First-principles data

When Y2Se2Te [P-3m1] is calculated with r2SCAN-L, the calculated band gap is 1.57 eV.
When Sr2Cu3O5 [Cmmm] is calculated with HISS+SOC, the mean density of states in a window of roughly ±0.4 eV centred on EF is 0.205 states/eV per atom.
We ran HSE12 on PdTe2 [Pa-3] and found that its calculated band gap is 0.00 eV. Experiment gives PdTe2 (P-3m1) a band gap of 0 eV (a metal, no gap).
When Cu2HgSnS2Se2 [Fmm2] is calculated with r²SCAN (remark: doubtful: the gap is so narrow that the bands may be crossed or inverted), the calculated smallest valence-to-conduction band gap at the same k-point is 0.068 eV.